CaCu5-type LaNi₅ [P6/mmm]; BLYP; bulk elastic modulus 119 GPa [measured: bulk modulus 126.8 GPa (single crystal)]
BaV₂O₆·H₂O [P2₁2₁2₁]; MS2; bulk elastic modulus 33 GPa